r2SCAN+rVV10 run on Y2InAs [R-3m] finished: cell volume per atom = 27.0 A^3/atom
r2SCAN+U run on Na2VOF4 [C2/c] finished: cell volume per atom = 12.9 A^3/atom
DFT-r2SCAN run on Mg2FeRh4Ge [P4/mmm] finished: cell volume per atom = 13.8 A^3/atom
DFT-r2SCAN run on AmMoO6 [P21/c] finished: cell volume per atom = 17.4 A^3/atom
r2SCAN+U run on Ag2CuBrCl3 [R-3m] finished: cell volume per atom = 22.8 A^3/atom
r2SCAN+rVV10 run on Tl2AuInBr6 [P1] finished: cell volume per atom = 30.9 A^3/atom
DFT-r2SCAN run on Ca5Au2Ge2 [Cmce] finished: cell volume per atom = 26.2 A^3/atom
r2SCAN+rVV10 run on C12H12N2O5S [P-1] finished: cell volume per atom = 9.3 A^3/atom
DFT-r2SCAN run on Dy2Co3Ge5 [C2/c] finished: cell volume per atom = 16.0 A^3/atom
DFT-r2SCAN run on samarium orthoborate (SmBO3) [P-1] finished: cell volume per atom = 11.8 A^3/atom [measured: SmBO3 (P1): volume 11.80 Å³/atom (diffraction)]
DFT-r2SCAN run on GdCdSbO [P4/nmm] finished: cell volume per atom = 21.6 A^3/atom
DFT-r2SCAN run on Ta6CoRu5 [C2/m] finished: cell volume per atom = 15.6 A^3/atom
DFT-r2SCAN run on EuCoGeN [P4/nmm] finished: cell volume per atom = 15.1 A^3/atom
DFT-r2SCAN run on Y3Mn2Ni7 [R-3m] finished: cell volume per atom = 14.9 A^3/atom
DFT-r2SCAN run on CuAl2CrTi2S8 [Cm] finished: cell volume per atom = 17.9 A^3/atom
DFT-r2SCAN run on BaPt3Ga2 [P6/mmm] finished: cell volume per atom = 19.1 A^3/atom
r2SCAN+U run on Cu4OF6 [P42/nmc] finished: cell volume per atom = 10.6 A^3/atom
DFT-r2SCAN run on AcBiTiO6 [P-31c] finished: cell volume per atom = 15.0 A^3/atom
r2SCAN+rVV10 run on RbHg2Br4 [P1] finished: cell volume per atom = 34.6 A^3/atom
DFT-r2SCAN run on AuScSnS3 [Cmcm] finished: cell volume per atom = 22.4 A^3/atom
DFT-r2SCAN run on LaAu2Ge2 [P4/nmm] finished: cell volume per atom = 21.1 A^3/atom
r2SCAN+U run on Ag5Mn2F12 [C2/m] finished: cell volume per atom = 14.5 A^3/atom
DFT-r2SCAN run on TiVCu4Al2 [P4/mmm] finished: cell volume per atom = 13.2 A^3/atom
r2SCAN+rVV10 run on Y(OH)2Cl [P21/m] finished: cell volume per atom = 11.6 A^3/atom
DFT-r2SCAN run on Th2RuPt3Si4 [P-4m2] finished: cell volume per atom = 17.6 A^3/atom
r2SCAN+rVV10 run on C26H42N4 [P-1] finished: cell volume per atom = 7.7 A^3/atom
DFT-r2SCAN run on Ba8PtAu2 [C2/m] finished: cell volume per atom = 48.8 A^3/atom
DFT-r2SCAN run on Pd9Ag2Sb [P4/mmm] finished: cell volume per atom = 15.7 A^3/atom
DFT-r2SCAN run on Ti2Ta [P6/mmm] finished: cell volume per atom = 17.7 A^3/atom
DFT-r2SCAN run on Sr2Pd6SnB [R-3m] finished: cell volume per atom = 19.6 A^3/atom
r2SCAN+rVV10 run on PuBr3Cl [Imma] finished: cell volume per atom = 33.1 A^3/atom
DFT-r2SCAN run on Mg2MnTi2S6 [C2/m] finished: cell volume per atom = 18.1 A^3/atom